PBEsol run on orthorhombic Mn₂IrO₄ (Imma, No. 74), Imma atomic arrangement with 62% mixed pairs (remark: not the ground state) finished: volume per atom = 11.0 Å³ per atom
PBEsol run on monoclinic Ir₃NiGe₄ (Pm, No. 6) finished: volume per atom = 14.9 Å³ per atom
PBEsol run on orthorhombic K₂MnSe₂ (Ibam, No. 72) (remark: not the ground state) finished: volume per atom = 29.5 Å³ per atom [observed: volume = 30.44 Å³/atom (diffraction)]
PBEsol run on Ag4SiGeSe2Te4 (Cm) finished: volume per atom = 27.9 Å³ per atom
r²SCAN+D3(BJ) run on tetragonal MgSc₄Al₅ (P4/mmm, No. 123), +1.5% (001) biaxial strain finished: volume per atom = 18.9 Å³ per atom
r²SCAN run on monoclinic Y₄Si₅Ge (C2/m, No. 12), uniaxial strain ∥ [001]: +1% finished: volume per atom = 20.4 Å³ per atom
PBEsol run on CaZnSeTe (R3m) finished: volume per atom = 30.7 Å³ per atom
PET-OMat-S (machine-learned potential) run on monoclinic Zr₄NiIrGe₂Si₂ (Cm, No. 8) finished: volume per atom = 17.0 Å³ per atom
MACE-MPA-0 (machine-learned potential) run on monoclinic CoNiGeSi (Pm, No. 6), +1% (001) biaxial strain finished: volume per atom = 12.7 Å³ per atom
MACE-MPA-0+D3(BJ) (machine-learned potential) run on orthorhombic Al₅P₂AsSb₂ (Imm2, No. 44), external pressure of 6 GPa finished: volume per atom = 22.2 Å³ per atom
SevenNet-0 (machine-learned potential) run on rhombohedral Ni₂AuIn₄ (R-3m, No. 166) finished: volume per atom = 20.0 Å³ per atom
HSE06 run on defect pyrochlore lead metastannate, external pressure of 4 GPa finished: volume per atom = 14.5 Å³ per atom [observed: PbSnO3 (Fd-3m) at ambient pressure: volume = 15.39 Å³/atom (diffraction)]
r²SCAN run on orthorhombic NiPt₂Cu₃ (Pmmm, No. 47) finished: volume per atom = 12.7 Å³ per atom
SevenNet-0 (machine-learned potential) run on tetragonal Cd₅S₄Te (I-4, No. 82) finished: volume per atom = 28.0 Å³ per atom
GFN1-xTB (tight binding) run on monoclinic Ti₆C₃N₂ (C2/m, No. 12), -1% (010) biaxial strain finished: volume per atom = 10.3 Å³ per atom
SOGGA run on orthorhombic HfZr₂Ni₄Ge₂Si₂ (Immm, No. 71) finished: volume per atom = 14.1 Å³ per atom
WC run on AuVF6 (R-3) finished: volume per atom = 14.2 Å³ per atom
PBEsol run on tetragonal Y₅SiSe₄ (I4/m, No. 87) finished: volume per atom = 23.3 Å³ per atom
HSE06 run on tetragonal LuNiC₂ (P4/nmm, No. 129) finished: volume per atom = 10.9 Å³ per atom
r²SCAN run on tetragonal CsRbOsO₄ (I-4, No. 82), I-4 atomic arrangement with 100% mixed pairs finished: volume per atom = 26.8 Å³ per atom
vdW-DF3-opt2 run on tetragonal Sc₂TiCu (P4/mmm, No. 123), uniaxial strain ∥ [001]: -1% finished: volume per atom = 18.2 Å³ per atom
r²SCAN run on trigonal CsRbMgCrH₆ (P3m1, No. 156), NM calculation finished: volume per atom = 16.8 Å³ per atom
HSE06 run on orthorhombic TiNbW₂Al₁₂ (Pmmm, No. 47), uniaxial strain ∥ [100]: +1% finished: volume per atom = 15.3 Å³ per atom
PBEsol run on trigonal PtNiCu₂Al₆ (P3m1, No. 156) finished: volume per atom = 14.7 Å³ per atom